Calculated properties

Compound & Symmetry & Method & Remark & Mean atomic volume [Å3/atom] & experimental value \\
\hline
tin platinum selenide (SnPt$_{2}$Se$_{6}$) & P$\bar{3}$1m & r²SCAN+D3(BJ) & - & 23.9 & - \\
Sr$_{2}$ScO$_{3}$Cl & P4/nmm & r2SCAN & - & 16.9 & - \\
Sr2Ni3Pd3Sn & P1 & HSE06 & - & 18.6 & - \\
Co$_{4}$V$_{2}$Si$_{3}$Ge & Amm2 & r2SCAN & - & 12.9 & - \\
CuGe$_{2}$P$_{3}$ & Cc & r2SCAN & - & 19.1 & - \\
CsRb4I5 & Immm & r2SCAN & - & 52.4 & - \\
Sn$_{2}$GeSe$_{4}$ & C2/m & PET-OMAD-S (machine-learned potential) & - & 25.2 & - \\
intermetallic V$_{4}$Co$_{3}$Os & Im$\bar{3}$m & LDA & - & 11.8 & - \\
spinel tin nitride & - & LDA & - & 13.3 & - \\
intermetallic Sr$_{2}$MgZn & Fm$\bar{3}$m & r²SCAN+D3(BJ)-ATM & - & 32.4 & - \\
RbKGe$_{2}$H$_{6}$ & Pm & PBEsol & - & 17.0 & - \\
CoTeBr & R3m & r²SCAN+rVV10 & - & 23.3 & - \\
FeCoNi8 & P4/m & r2SCAN & - & 10.7 & - \\
RbCrCl3 & C2/c & HSE06 & not the ground state & 28.6 & - \\
yttrium nickel aluminum germanide (Y$_{3}$NiAl$_{3}$Ge$_{2}$) & P$\bar{6}$2m & GAM & - & 19.0 & volume = 19.31 Å³/atom (diffraction) \\
Rb5K3Th2Se8 & P1 & SevenNet-0 (machine-learned potential) & - & 40.0 & - \\